Relaxed structures from a DFT study of Si on La's site in La2O3 (Ia-3)

They can include metastable forms and reference structures, such as a clean host or a free molecule. Learned potentials proposed many of the starting structures, and made any amorphous part.

A periodic cell (La31O48Si, atomic moments summing to 0.5 μB), relaxed in r2SCAN with forces of up to 0.15 eV/Å left:
80
Lattice="0 0 -11.3787 0 11.3787 0 11.3787 0 0" pbc="T T T"
La 8.534 2.496 -11.371
La 5.638 5.73 -11.369
La 8.511 8.203 -11.373
La 5.677 11.356 -11.356
La 2.844 8.91 -11.302
La 0.016 11.358 -11.349
O 4.383 1.716 -10.604
O 7.22 4.2 -10.243
O 1.592 7.105 -10.215
O 4.801 9.503 -10.158
O 9.714 9.921 -10.197
O 10.227 1.586 -9.881
O 1.125 4.089 -9.899
O 6.881 7.227 -9.874
O 1.302 10.063 -9.918
O 7.178 1.149 -9.767
O 4.197 4.565 -9.778
O 9.901 6.82 -9.813
La 5.65 2.813 -8.968
La 11.36 8.528 -8.87
La 8.187 5.651 -8.57
La 8.857 0 -8.523
La 2.496 5.688 -8.546
La 5.682 8.556 -8.29
La 0.025 2.816 -8.223
Si 3.227 0.216 -7.749
O 4.316 1.415 -7.258
O 9.937 4.467 -7.328
O 4.199 6.946 -7.294
O 1.772 0.821 -7.23
O 6.804 4.058 -7.154
O 7.091 10.235 -7.248
O 1.141 7.237 -7.138
O 10.183 9.779 -7.124
O 3.769 10.239 -6.953
O 7.279 7.128 -6.868
O 9.9 1.448 -6.838
O 1.573 4.152 -6.844
La 8.534 3.161 -5.718
La 5.679 5.711 -5.719
La 11.35 5.68 -5.696
La 2.777 8.209 -5.705
La 8.513 8.832 -5.698
La 11.371 11.299 -5.654
La 2.828 2.581 -5.569
La 5.746 11.376 -5.614
O 7.265 1.448 -4.584
O 4.103 4.247 -4.542
O 9.769 7.131 -4.536
O 1.578 9.901 -4.509
O 1.146 1.606 -4.261
O 4.505 7.322 -4.273
O 6.807 9.795 -4.253
O 10.189 4.096 -4.247
O 1.448 6.86 -4.161
O 4.244 1.205 -4.123
O 7.144 4.532 -4.138
O 9.918 10.189 -4.112
La 11.373 8.518 -3.152
La 5.709 2.872 -3.134
La 3.159 5.732 -2.849
La 8.838 5.681 -2.84
La 2.508 11.372 -2.813
La 8.221 11.374 -2.825
La 11.35 2.843 -2.511
La 5.653 8.546 -2.49
O 9.909 1.159 -1.592
O 1.432 4.55 -1.642
O 7.122 6.84 -1.581
O 4.216 10.252 -1.631
O 6.915 1.592 -1.508
O 4.526 4.179 -1.51
O 10.197 7.268 -1.463
O 1.152 9.814 -1.506
O 1.562 1.473 -1.183
O 9.77 4.218 -1.166
O 4.062 7.163 -1.193
O 7.314 9.897 -1.23
La 2.846 3.183 -0.046
La 11.369 5.683 0.001
